How well do first-principles methods describe Zr5Pd9P7 (Amm2)?

Volume. Calculations give 15.74 Å³/atom with DFT-r2SCAN. Experiment gives 15.57 Å³/atom (diffraction).